Relaxed structures from a DFT study of Li on Hf's site in HfO2 (P42/nmc)

They can include metastable forms and reference structures, such as a clean host or a free molecule. Learned potentials proposed many of the starting structures, and made any amorphous part.

A periodic cell (Hf47LiO96, charge -1), relaxed in r2SCAN:
144
Lattice="0 -7.1528 10.4038 7.1528 -10.7293 0 7.1528 10.7293 0" pbc="T T T"
O 0.841 0.834 0.209
O 4.533 0.867 0.215
O 8.011 -6.33 0.336
O 4.575 -6.194 0.326
O 8.163 -2.71 0.3
O 11.469 -2.704 0.311
O 4.585 -2.646 0.313
O 8.153 0.958 0.297
O 11.49 0.96 0.302
O 4.49 4.397 0.314
O 7.939 4.564 0.32
O 7.953 8.082 0.306
Hf 8.049 -0.881 1.24
Hf 8.055 -8.159 1.325
Hf 8.057 -4.529 1.331
Hf 11.612 -4.53 1.313
Hf 4.481 -4.418 1.331
Hf 11.606 -0.884 1.254
Hf 8.039 2.739 1.328
Hf 0.903 -0.86 1.369
Hf 4.459 -0.853 1.353
Hf 4.439 2.594 1.354
Hf 11.617 2.734 1.354
Hf 8.05 6.319 1.353
O 9.824 -0.751 2.222
O 6.28 -7.946 2.338
O 9.818 -7.818 2.306
O 2.692 -4.411 2.329
O 6.255 -4.414 2.327
O 2.683 -1.038 2.303
O 6.292 -0.878 2.287
O 13.373 -0.881 2.291
O 6.234 2.798 2.326
O 9.824 2.784 2.324
O 6.25 6.329 2.311
O 9.841 -4.482 2.361
O 8.014 -9.834 2.758
O 4.491 0.906 2.761
O 4.458 -6.183 2.902
O 8.021 -6.112 2.923
O 8.085 -2.663 2.878
O 4.499 -2.632 2.945
O 11.575 -2.635 2.893
O 8.022 1.026 2.902
O 11.629 1.023 2.913
O 4.49 4.588 2.9
O 8.05 4.577 2.9
O 0.869 -2.642 2.957
Hf 6.322 -9.826 3.839
Hf 9.839 -6.243 3.844
Li 2.683 0.764 3.789
Hf 6.186 0.9 3.842
Hf 6.255 -6.191 3.893
Hf 2.68 -6.104 3.918
Hf 9.834 -2.701 3.944
Hf 6.315 -2.649 3.903
Hf 13.358 -2.642 3.912
Hf 2.701 -2.507 3.926
Hf 9.818 0.933 3.909
Hf 6.261 4.537 3.886
O 5.976 -11.588 4.845
O 9.81 -8.153 4.837
O 6.505 -0.865 4.834
O 9.789 -0.889 4.844
O 6.14 -7.991 4.936
O 6.249 -4.429 4.933
O 13.339 -4.431 4.922
O 2.644 -4.309 4.945
O 6.321 2.739 4.926
O 9.815 2.805 4.906
O 9.805 -4.506 4.96
O 2.658 -0.868 5.099
O 11.625 -6.279 5.444
O 7.707 -9.858 5.491
O 7.968 -6.275 5.457
O 4.394 -6.146 5.479
O 8.074 -2.713 5.519
O 11.521 -2.702 5.536
O 4.57 -2.581 5.529
O 4.773 0.863 5.492
O 8.182 0.964 5.547
O 8.053 4.575 5.48
O 7.857 -13.315 5.556
O 4.27 -9.777 5.568
O 9.814 -8.145 6.33
Hf 7.738 -8.07 6.44
Hf 4.369 -7.952 6.418
Hf 4.737 2.657 6.427
Hf 8.12 2.773 6.431
Hf 8.113 -11.536 6.504
Hf 8.062 -4.493 6.476
Hf 11.588 -4.494 6.468
Hf 0.866 -4.383 6.537
Hf 4.491 -4.376 6.529
Hf 8.005 -0.852 6.477
Hf 11.648 -0.852 6.507
Hf 4.37 -0.814 6.516
O 6.319 -11.552 7.512
O 6.304 -4.564 7.518
O 13.336 -4.58 7.515
O 2.678 -4.423 7.518
O 9.814 -0.96 7.486
O 6.185 -0.814 7.491
O 6.401 2.678 7.548
O 2.673 -8.053 7.559
O 6.071 -8.079 7.557
O 9.823 -4.492 7.576
O 9.814 -11.608 7.674
O 8.024 -13.512 8.149
O 8.126 -9.631 8.055
O 11.519 -9.64 8.056
O 8.11 -6.474 8.06
O 11.53 -6.471 8.061
O 0.908 -6.212 8.067
O 4.445 -6.208 8.067
O 4.475 -2.749 8.127
O 8.001 -2.651 8.111
O 11.648 -2.651 8.12
O 8.046 0.793 8.14
O 4.444 -9.982 8.16
Hf 9.821 -2.582 9.045
Hf 2.666 -9.832 9.11
Hf 6.255 -9.832 9.091
Hf 2.677 -6.3 9.088
Hf 6.26 -6.257 9.073
Hf 13.39 -6.269 9.06
Hf 2.673 -2.786 9.146
Hf 6.233 0.899 9.074
Hf 6.249 -13.418 9.187
Hf 9.818 -9.952 9.24
Hf 9.823 -6.113 9.203
Hf 6.252 -2.678 9.172
O 9.818 -8.028 9.907
O 6.209 -15.248 10.121
O 6.373 -11.602 10.114
O 2.703 -8.058 10.14
O 6.419 -8.036 10.089
O 13.227 -8.044 10.086
O 6.336 -4.497 10.109
O 6.102 -0.857 10.095
O 9.821 -11.749 10.208
O 2.67 -4.559 10.159
O 9.815 -4.309 10.157
O 9.843 -0.858 10.153

A periodic cell (Hf19LiO40, charge +1), relaxed in r2SCAN with forces of up to 0.41 eV/Å left:
60
Lattice="3.5764 7.1528 -5.2019 3.5764 7.1528 5.2019 7.1528 -3.5764 -5.2019" pbc="T T T"
O 10.011 6.075 -7.951
O 10.017 2.957 -7.927
O 8.067 4.557 -7.587
Hf 6.187 4.45 -6.67
Hf 9.713 4.531 -6.368
O 6.567 2.679 -5.768
O 6.138 6.185 -5.566
O 9.945 6.339 -5.364
O 13.484 9.84 -5.359
O 9.695 2.742 -5.335
O 4.555 4.308 -5.137
O 8.057 0.879 -5.009
O 8.105 4.619 -4.952
O 7.899 7.95 -4.971
O 11.475 8.294 -4.988
O 4.754 8.061 -4.616
Hf 4.514 6.104 -4.104
Hf 4.183 2.625 -3.966
Hf 7.941 2.767 -4.002
Hf 11.602 6.509 -3.974
Hf 8.042 9.776 -3.975
Hf 8.104 -0.804 -3.923
Hf 4.609 -0.813 -3.77
Hf 7.981 6.315 -3.759
Hf 11.793 9.885 -3.713
O 9.872 10.16 -3.179
O 6.091 2.805 -3.114
O 6.149 6.14 -2.854
O 2.512 2.388 -2.83
O 9.696 2.664 -2.806
O 9.857 6.177 -2.76
O 6.221 9.953 -2.838
O 4.176 4.384 -2.597
O 8.227 8.175 -2.505
O 7.957 11.679 -2.464
O 4.503 0.763 -2.367
O 7.932 0.975 -2.396
O 7.953 4.388 -2.427
O 11.683 8.141 -2.447
Hf 5.997 4.34 -1.625
Li 6.491 8.452 -1.464
Hf 9.721 4.431 -1.404
Hf 6.178 11.62 -1.371
Hf 2.661 0.898 -1.25
Hf 6.249 0.88 -1.274
Hf 2.679 4.602 -1.179
Hf 9.794 7.938 -1.241
O 4.647 7.865 -0.985
O 5.838 2.671 -0.512
O 2.794 2.775 -0.271
O 7.16 5.4 -0.151
O 9.889 6.16 -0.18
O 6.091 10.033 -0.108
O 4.521 4.75 0.004
O 8.158 4.336 0.124
O 8.209 8.054 0.234
O 4.468 8.057 0.481
Hf 4.348 6.211 1.457
O 6.264 6.255 2.164
O 4.408 7.736 3.081

A periodic cell (Hf19LiO40, charge +1), relaxed in r2SCAN with forces of up to 0.27 eV/Å left:
60
Lattice="3.5764 7.1528 -5.2019 3.5764 7.1528 5.2019 7.1528 -3.5764 -5.2019" pbc="T T T"
O 9.88 2.859 -8.031
O 7.911 4.575 -7.54
Hf 6.189 4.417 -6.504
Hf 9.643 4.529 -6.465
O 6.212 6.164 -5.456
O 13.434 9.723 -5.46
O 9.911 2.708 -5.427
O 6.274 2.752 -5.419
O 9.696 6.335 -5.397
O 8 1.025 -5.057
O 11.819 7.847 -5.083
O 4.37 4.382 -5.035
O 8.104 4.441 -4.954
O 4.559 7.958 -4.735
O 7.709 8.101 -4.73
Hf 8.003 -0.808 -4.122
Hf 4.513 2.559 -4.004
Hf 4.452 6.073 -3.96
Hf 7.894 6.216 -3.968
Hf 11.693 9.715 -3.993
Hf 8.037 2.681 -3.846
Hf 8.093 9.843 -3.838
Hf 11.412 6.343 -3.727
O 6.193 10.168 -3.171
O 6.354 -1.125 -2.873
O 9.512 6.794 -2.883
O 9.918 9.759 -2.867
O 9.857 2.568 -2.835
O 6.243 2.728 -2.841
O 6.197 6.175 -2.822
O 11.714 8.043 -2.457
O 8.129 11.638 -2.476
O 7.97 0.926 -2.447
O 4.406 4.437 -2.417
O 8.085 4.476 -2.347
O 4.474 0.836 -2.187
O 7.834 8.741 -1.859
Hf 6.27 11.506 -1.495
Hf 2.602 0.858 -1.301
Hf 6.305 0.879 -1.343
Hf 6.204 4.471 -1.348
Hf 2.695 4.569 -1.314
Li 6.343 7.619 -1.302
Hf 9.773 4.342 -1.208
Hf 9.847 8.077 -1.223
O 4.549 8.2 -1.165
O 7.065 9.509 -0.856
O 2.411 2.725 -0.596
O 10.12 6.184 -0.459
O 6.358 2.6 -0.237
O 6.29 6.077 -0.087
O 4.429 4.363 0.148
O 8.214 4.421 0.313
O 4.442 8.123 0.318
O 8.524 7.861 0.468
Hf 4.496 6.143 1.205
Hf 7.937 6.177 1.383
O 6.228 9.659 1.881
O 6.149 6.445 2.385
O 4.289 8.219 2.841

A periodic cell (Hf19LiO40, charge -1), relaxed in r2SCAN with forces of up to 0.30 eV/Å left:
60
Lattice="3.5764 7.1528 -5.2019 3.5764 7.1528 5.2019 7.1528 -3.5764 -5.2019" pbc="T T T"
O 9.998 2.926 -8.068
O 8.028 4.485 -7.579
Hf 6.214 4.444 -6.56
Hf 9.687 4.561 -6.423
O 6.597 2.642 -5.748
O 9.675 2.717 -5.529
O 6.247 6.198 -5.454
O 9.911 6.404 -5.498
O 13.596 9.75 -5.487
O 8.091 0.859 -5.005
O 4.729 4.27 -4.961
O 7.965 8.024 -4.99
O 11.502 8.309 -5.04
O 8.133 4.583 -4.932
O 4.699 8.003 -4.611
Hf 8.068 -0.84 -3.95
Hf 7.989 2.712 -4.029
Hf 4.536 6.068 -4.018
Hf 11.608 6.535 -4.036
Hf 8.008 9.802 -3.963
Hf 4.291 2.577 -3.877
Hf 7.989 6.347 -3.823
Hf 11.756 9.957 -3.804
O 6.191 2.579 -3.074
O 9.835 10.049 -3.101
O 6.335 -1.12 -2.912
O 9.743 2.667 -2.931
O 9.88 6.153 -2.9
O 6.233 9.922 -2.875
O 2.533 2.503 -2.828
O 6.199 6.188 -2.841
O 8.19 8.074 -2.475
O 11.665 8.115 -2.474
O 4.439 0.809 -2.382
O 7.967 0.874 -2.413
O 4.354 4.416 -2.399
O 7.95 4.433 -2.35
O 8.001 11.7 -2.339
Hf 6.21 1.028 -1.377
Hf 9.741 4.374 -1.382
Hf 6.162 11.577 -1.416
Hf 2.653 0.849 -1.256
Hf 6.157 4.63 -1.325
Hf 9.831 7.949 -1.329
Li 6.543 8.209 -1.317
Hf 2.66 4.493 -1.224
O 4.599 8.028 -1.067
O 5.943 2.787 -0.478
O 2.677 2.673 -0.294
O 9.976 6.158 -0.345
O 6.185 10.04 -0.105
O 6.285 6.14 -0.044
O 8.168 4.417 0.2
O 8.268 8.033 0.246
O 4.269 4.527 0.268
O 4.373 8.082 0.41
Hf 8.023 6.236 1.262
Hf 4.533 6.197 1.408
O 6.304 6.215 2.405
O 4.439 7.751 3.033

A periodic cell (Hf47LiO96, charge -1), relaxed in r2SCAN:
144
Lattice="0 -7.1528 10.4038 7.1528 -10.7293 0 7.1528 10.7293 0" pbc="T T T"
O 8.055 -6.128 0.244
O 4.404 0.883 0.244
O 8.035 7.895 0.245
O 4.646 -6.244 0.313
O 8.145 -2.656 0.26
O 11.685 -2.662 0.314
O 4.478 -2.569 0.269
O 8.196 0.933 0.291
O 11.744 0.904 0.292
O 4.43 4.391 0.311
O 8.088 4.475 0.268
O 0.916 0.883 0.552
Hf 8.008 -7.925 1.211
Hf 4.46 -4.394 1.205
Hf 0.858 -1.031 1.206
Hf 11.586 -4.501 1.258
Hf 8.016 -0.865 1.29
Hf 8.002 2.693 1.315
Hf 11.62 2.705 1.339
Hf 8.018 -4.383 1.351
Hf 11.598 -0.875 1.357
Hf 4.335 -0.828 1.405
Hf 4.339 2.615 1.393
Hf 8.027 6.186 1.381
O 2.716 -4.613 2.244
O 6.334 -8.296 2.307
O 9.707 -7.955 2.33
O 6.192 -4.384 2.298
O 9.829 -4.374 2.303
O 2.545 -0.959 2.339
O 6.212 -0.953 2.255
O 9.792 -0.936 2.311
O 13.487 -0.727 2.337
O 9.798 2.697 2.282
O 6.206 2.76 2.288
O 6.204 6.17 2.305
O 4.478 0.903 2.805
O 11.495 0.876 2.846
O 4.514 -6.396 2.898
O 7.958 -6.194 2.852
O 0.848 -2.77 2.868
O 8.018 -2.691 2.888
O 4.379 -2.619 2.901
O 11.659 -2.604 2.89
O 7.979 0.905 2.857
O 4.38 4.442 2.928
O 8.034 4.492 2.926
Hf 9.736 -6.388 3.908
Hf 2.701 -6.172 3.908
Hf 9.83 -2.714 3.902
Hf 13.396 -2.674 3.929
Hf 6.197 -2.622 3.853
Hf 2.612 -2.469 3.95
Hf 6.166 0.944 3.879
Hf 9.736 0.928 3.912
Hf 6.187 4.489 3.873
Hf 6.03 -9.813 3.962
Hf 6.227 -6.192 3.953
O 8.096 -9.818 4.082
Li 2.919 0.929 4.09
O 6.428 -0.848 4.849
O 6.09 -11.654 4.911
O 6.085 -7.98 4.889
O 9.813 -4.561 4.896
O 13.473 -4.459 4.909
O 6.289 -4.397 4.899
O 2.733 -4.327 4.872
O 9.887 -0.883 4.876
O 6.433 2.72 4.869
O 9.925 2.73 4.874
O 9.844 -7.959 5.145
O 2.709 -0.871 5.145
O 4.48 -9.817 5.49
O 7.875 -9.81 5.547
O 7.947 -6.251 5.476
O 11.789 -6.264 5.511
O 4.446 -6.142 5.489
O 8.17 -2.667 5.484
O 11.563 -2.744 5.492
O 0.862 -2.628 5.472
O 4.614 -2.584 5.495
O 4.705 0.943 5.526
O 8.197 0.943 5.503
O 8.217 4.528 5.55
Hf 4.497 -7.972 6.445
Hf 11.633 -8.032 6.519
Hf 11.668 -4.499 6.517
Hf 0.927 -4.428 6.502
Hf 4.489 -4.361 6.483
Hf 8.096 -4.426 6.462
Hf 8.076 -0.856 6.45
Hf 11.662 -0.917 6.47
Hf 4.473 -0.808 6.514
Hf 8.068 2.725 6.506
Hf 8.183 -11.669 6.592
Hf 8.19 -7.943 6.572
O 6.308 -11.623 7.494
O 2.713 -8.029 7.509
O 6.298 -8.026 7.471
O 6.297 -4.499 7.488
O 9.863 -4.463 7.51
O 2.715 -4.445 7.505
O 13.455 -4.415 7.5
O 6.305 -0.881 7.493
O 9.848 -0.88 7.488
O 6.285 2.741 7.502
O 9.912 -11.618 7.647
O 9.913 -8.034 7.653
O 8.117 -9.817 8.036
O 8.11 -13.355 8.072
O 4.511 -9.832 8.062
O 4.495 -6.274 8.076
O 8.12 -6.291 8.077
O 11.662 -6.199 8.109
O 4.514 -2.72 8.098
O 8.071 -2.709 8.076
O 11.655 -2.646 8.086
O 4.506 0.897 8.101
O 8.069 0.913 8.072
O 0.918 -6.237 8.183
Hf 2.729 -9.84 9.047
Hf 6.294 -9.765 9.04
Hf 6.292 -6.251 9.032
Hf 6.288 -13.339 9.099
Hf 2.731 -6.276 9.109
Hf 13.424 -6.267 9.144
Hf 2.744 -2.666 9.138
Hf 6.299 -2.731 9.096
Hf 9.866 -2.672 9.06
Hf 6.302 0.828 9.097
Hf 9.891 -9.803 9.165
Hf 9.892 -6.232 9.159
O 6.398 -15.163 10.072
O 9.95 -11.61 10.146
O 6.257 -11.521 10.086
O 2.581 -8.069 10.105
O 13.529 -8.089 10.089
O 6.423 -7.996 10.057
O 2.6 -4.475 10.112
O 6.35 -4.51 10.092
O 9.99 -4.421 10.111
O 6.18 -0.958 10.096
O 9.994 -0.896 10.055
O 9.953 -8.014 10.173

A periodic cell (Hf19LiO40, atomic moments summing to 0.9 μB), relaxed in r2SCAN with forces of up to 0.20 eV/Å left:
60
Lattice="3.5764 7.1528 -5.2019 3.5764 7.1528 5.2019 7.1528 -3.5764 -5.2019" pbc="T T T"
O 10.008 2.948 -7.973
O 9.967 6.046 -8.017
O 8.041 4.537 -7.541
Hf 6.171 4.442 -6.652
Hf 9.707 4.541 -6.39
O 6.626 2.684 -5.756
O 6.138 6.185 -5.582
O 9.728 2.736 -5.374
O 9.957 6.358 -5.419
O 13.549 9.762 -5.426
O 4.631 4.261 -5.068
O 8.091 0.887 -4.985
O 7.914 7.964 -4.978
O 11.492 8.296 -4.991
O 8.149 4.621 -4.911
O 4.701 8.035 -4.628
Hf 4.51 6.075 -4.098
Hf 7.946 2.767 -3.997
Hf 11.603 6.517 -3.986
Hf 8.023 9.795 -3.983
Hf 8.074 -0.821 -3.934
Hf 4.222 2.605 -3.903
Hf 8.01 6.334 -3.76
Hf 11.777 9.932 -3.752
O 6.129 2.756 -3.064
O 9.849 10.113 -3.136
O 6.17 6.118 -2.921
O 6.213 9.919 -2.857
O 2.505 2.424 -2.818
O 9.682 2.636 -2.828
O 9.868 6.166 -2.802
O 4.233 4.395 -2.519
O 8.217 8.147 -2.493
O 4.459 0.773 -2.375
O 7.927 0.915 -2.393
O 7.969 4.379 -2.363
O 11.68 8.126 -2.438
O 7.942 11.67 -2.42
Hf 6.058 4.42 -1.531
Li 6.519 8.409 -1.429
Hf 6.145 11.586 -1.377
Hf 2.643 0.878 -1.268
Hf 6.21 0.916 -1.32
Hf 9.714 4.41 -1.325
Hf 9.818 7.969 -1.273
Hf 2.661 4.567 -1.186
O 4.649 7.872 -0.997
O 5.893 2.695 -0.487
O 6.878 5.934 -0.37
O 2.754 2.734 -0.282
O 9.948 6.191 -0.252
O 6.124 10.018 -0.098
O 4.459 4.64 0.121
O 8.224 4.401 0.262
O 8.294 8.089 0.262
O 4.461 8.054 0.468
Hf 8.11 6.267 1.308
Hf 4.327 6.205 1.458
O 6.247 6.208 2.171
O 4.394 7.732 3.069

A periodic cell (Hf47LiO96, charge -3), relaxed in r2SCAN:
144
Lattice="0 -7.1528 10.4038 7.1528 -10.7293 0 7.1528 10.7293 0" pbc="T T T"
O 0.883 0.879 0.212
O 4.487 0.899 0.213
O 8.023 -6.281 0.311
O 4.476 -6.234 0.295
O 4.513 -2.653 0.3
O 8.077 -2.687 0.314
O 11.582 -2.695 0.313
O 8.093 0.905 0.31
O 11.579 0.909 0.31
O 4.484 4.447 0.309
O 8.049 4.505 0.295
O 8.022 8.081 0.297
Hf 8.065 -8.11 1.315
Hf 8.062 -4.496 1.323
Hf 11.613 -4.495 1.326
Hf 4.469 -4.438 1.306
Hf 8.062 -0.884 1.325
Hf 11.616 -0.887 1.314
Hf 0.918 -0.839 1.33
Hf 4.457 -0.837 1.319
Hf 4.45 2.62 1.327
Hf 8.049 2.706 1.303
Hf 11.621 2.703 1.312
Hf 8.053 6.294 1.309
O 6.271 -7.955 2.287
O 9.834 -7.847 2.267
O 2.684 -4.512 2.276
O 6.26 -4.456 2.296
O 9.836 -4.405 2.313
O 2.688 -1.07 2.266
O 6.253 -0.963 2.288
O 13.422 -0.957 2.286
O 9.841 -0.838 2.314
O 9.833 2.66 2.286
O 6.249 2.764 2.287
O 6.263 6.276 2.295
O 8.013 -9.827 2.762
O 4.509 0.905 2.762
O 4.457 -6.241 2.89
O 8.047 -6.183 2.936
O 0.898 -2.72 2.931
O 4.474 -2.727 2.927
O 8.065 -2.677 2.91
O 11.61 -2.682 2.907
O 8.013 0.895 2.903
O 11.661 0.909 2.904
O 4.473 4.545 2.937
O 8.06 4.492 2.885
Hf 6.34 -9.835 3.864
Hf 9.834 -6.413 3.925
Hf 6.246 -6.254 3.889
Hf 2.68 -6.161 3.915
Hf 9.839 -2.774 3.939
Hf 6.27 -2.677 3.893
Hf 13.404 -2.677 3.894
Hf 2.69 -2.511 3.924
Li 2.682 0.9 3.89
Hf 6.183 0.901 3.867
Hf 9.837 0.891 3.924
Hf 6.274 4.478 3.892
O 6.448 2.689 4.849
O 6.078 -11.618 4.854
O 6.101 -8.043 4.86
O 9.841 -4.583 4.928
O 6.255 -4.466 4.905
O 13.415 -4.464 4.905
O 2.681 -4.35 4.905
O 6.417 -0.891 4.864
O 9.841 -0.946 4.88
O 9.824 2.744 4.862
O 9.834 -8.06 5.056
O 2.69 -0.869 5.057
O 4.31 -9.827 5.537
O 7.784 -9.839 5.538
O 7.951 -6.311 5.508
O 11.731 -6.316 5.51
O 4.415 -6.198 5.485
O 8.106 -2.737 5.513
O 11.568 -2.738 5.512
O 0.79 -2.614 5.511
O 4.568 -2.62 5.507
O 4.739 0.909 5.54
O 8.204 0.891 5.537
O 8.102 4.539 5.483
Hf 8.046 2.707 6.441
Hf 8.1 -11.573 6.52
Hf 8.097 -8.095 6.496
Hf 11.562 -8.086 6.518
Hf 4.476 -8.021 6.452
Hf 8.056 -4.522 6.505
Hf 11.619 -4.52 6.5
Hf 0.889 -4.415 6.486
Hf 4.477 -4.418 6.488
Hf 8.049 -0.912 6.468
Hf 11.624 -0.907 6.461
Hf 4.426 -0.836 6.497
O 6.261 -11.642 7.485
O 2.684 -8.018 7.493
O 6.265 -8.026 7.484
O 2.681 -4.472 7.497
O 6.261 -4.464 7.498
O 9.839 -4.461 7.51
O 13.411 -4.471 7.5
O 6.255 -0.904 7.491
O 9.837 -0.908 7.505
O 6.259 2.704 7.478
O 9.847 -11.603 7.601
O 9.822 -8.069 7.598
O 8.064 -13.43 8.112
O 4.478 -9.823 8.104
O 8.056 -9.847 8.115
O 0.887 -6.247 8.055
O 4.481 -6.244 8.056
O 8.066 -6.222 8.106
O 11.601 -6.246 8.105
O 4.46 -2.716 8.113
O 8.045 -2.679 8.105
O 11.629 -2.686 8.105
O 4.459 0.906 8.114
O 8.045 0.906 8.106
Hf 2.682 -6.267 9.039
Hf 6.26 -13.407 9.109
Hf 2.685 -9.807 9.084
Hf 6.25 -9.824 9.108
Hf 6.256 -6.255 9.071
Hf 13.415 -6.263 9.067
Hf 2.687 -2.705 9.138
Hf 6.262 -2.675 9.105
Hf 9.839 -2.646 9.09
Hf 6.267 0.905 9.097
Hf 9.834 -9.847 9.17
Hf 9.831 -6.244 9.155
O 6.227 -15.215 10.092
O 6.272 -11.614 10.095
O 2.699 -8.027 10.093
O 6.312 -8.028 10.089
O 9.837 -8.045 10.147
O 13.338 -8.036 10.086
O 2.67 -4.505 10.104
O 6.313 -4.477 10.092
O 9.832 -4.431 10.103
O 6.244 -0.881 10.096
O 9.845 -0.852 10.099
O 9.827 -11.66 10.155

A periodic cell (Hf47LiO96, charge +1), relaxed in r2SCAN:
144
Lattice="0 -7.1528 10.4038 7.1528 -10.7293 0 7.1528 10.7293 0" pbc="T T T"
O 8.095 -6.139 0.233
O 8.09 -2.671 0.235
O 8.071 7.871 0.221
O 4.505 -2.62 0.301
O 4.382 0.85 0.264
O 8.18 0.891 0.315
O 11.74 0.875 0.289
O 4.451 4.385 0.287
O 8.1 4.416 0.286
O 4.692 -6.311 0.384
O 11.895 -2.656 0.411
O 1.123 0.863 0.662
Hf 8.027 -7.937 1.226
Hf 11.57 -4.514 1.211
Hf 0.859 -1.055 1.229
Hf 4.48 -4.439 1.278
Hf 7.997 -4.416 1.324
Hf 8.001 -0.896 1.308
Hf 7.988 2.647 1.348
Hf 4.332 -0.856 1.431
Hf 11.607 -0.886 1.378
Hf 4.36 2.613 1.388
Hf 11.622 2.639 1.369
Hf 7.897 6.147 1.351
O 6.338 -8.339 2.319
O 2.63 -4.46 2.277
O 9.828 -4.421 2.286
O 6.203 -1.02 2.279
O 9.785 -0.882 2.324
O 9.788 2.662 2.329
O 6.205 2.756 2.331
O 6.128 6.079 2.312
O 9.725 -7.987 2.351
O 6.247 -4.441 2.356
O 2.558 -1.099 2.398
O 13.499 -0.708 2.41
O 7.943 -6.238 2.844
O 0.696 -2.813 2.759
O 4.482 0.884 2.802
O 4.484 -6.341 2.925
O 4.44 -2.776 2.884
O 8.058 -2.69 2.864
O 11.64 -2.556 2.942
O 7.94 0.882 2.877
O 11.52 0.873 2.888
O 4.372 4.391 2.93
O 8.044 4.5 2.936
Hf 2.534 -2.825 3.666
Hf 6.25 -2.604 3.832
Li 2.877 1.34 3.849
Hf 2.674 -6.282 3.944
Hf 9.728 -6.297 3.856
Hf 9.829 -2.715 3.911
Hf 9.714 0.891 3.892
Hf 6.135 0.969 3.924
Hf 6.172 4.496 3.892
Hf 6.1 -9.823 3.961
Hf 6.22 -6.162 3.997
Hf 13.367 -2.618 3.975
O 8.205 -9.994 4.102
O 6.327 -8.027 4.92
O 9.889 -4.52 4.917
O 2.873 -4.438 4.887
O 9.902 -0.904 4.91
O 6.433 -0.82 4.875
O 6.48 2.722 4.9
O 9.979 2.672 4.897
O 6.47 6.317 4.876
O 6.182 -4.356 4.959
O 6.231 -11.637 5.065
O 9.813 -7.819 5.132
O 3.596 -1.653 5.104
O 1.039 -2.552 5.386
O 4.552 -9.848 5.495
O 4.538 -6.26 5.536
O 11.867 -6.213 5.531
O 7.896 -6.141 5.485
O 8.123 -2.666 5.467
O 11.64 -2.722 5.524
O 4.701 -2.552 5.518
O 8.23 0.947 5.537
O 8.091 -9.864 5.572
O 4.61 0.996 5.553
O 8.27 4.525 5.609
Hf 8.028 -0.851 6.442
Hf 4.396 -8.073 6.497
Hf 11.499 -7.965 6.528
Hf 8.001 -7.903 6.496
Hf 4.391 -4.518 6.529
Hf 0.845 -4.402 6.483
Hf 7.969 -4.382 6.53
Hf 11.54 -0.915 6.5
Hf 7.846 -11.682 6.649
Hf 11.535 -4.48 6.564
Hf 7.989 2.718 6.577
Hf 4.499 -0.672 6.711
O 9.738 -11.435 7.423
O 6.166 -7.907 7.516
O 6.195 -4.409 7.549
O 9.744 -4.437 7.531
O 13.38 -4.45 7.496
O 2.632 -4.226 7.475
O 9.776 -0.868 7.53
O 6.181 2.789 7.528
O 6.099 -11.665 7.635
O 9.754 -8.087 7.621
O 2.683 -7.922 7.556
O 6.336 -0.74 7.56
O 7.875 -9.819 8.021
O 7.976 -13.301 8.061
O 4.415 -9.772 8.071
O 8.014 -6.259 8.088
O 11.511 -6.211 8.085
O 4.367 -6.051 8.117
O 7.977 -2.682 8.09
O 11.552 -2.747 8.134
O 4.454 -2.504 8.109
O 8.047 1.055 8.104
O 0.868 -6.202 8.231
O 4.442 0.899 8.184
Hf 9.677 -9.806 9.034
Hf 2.645 -9.905 9.117
Hf 6.173 -6.263 9.056
Hf 13.308 -6.271 9.072
Hf 6.198 -2.767 9.139
Hf 2.651 -2.69 9.088
Hf 9.749 -2.735 9.1
Hf 6.17 -13.396 9.159
Hf 6.143 -9.785 9.154
Hf 2.63 -6.33 9.22
Hf 9.766 -6.285 9.183
Hf 6.271 0.86 9.165
O 9.981 -11.566 10.045
O 6.437 -15.226 10.083
O 6.351 -7.991 10.102
O 2.608 -4.45 10.102
O 6.309 -4.536 10.149
O 9.967 -4.477 10.139
O 6.253 -0.98 10.134
O 10.036 -0.966 10.083
O 6.453 2.706 10.115
O 6.237 -11.567 10.17
O 2.615 -8.134 10.175
O 9.953 -8.085 10.162
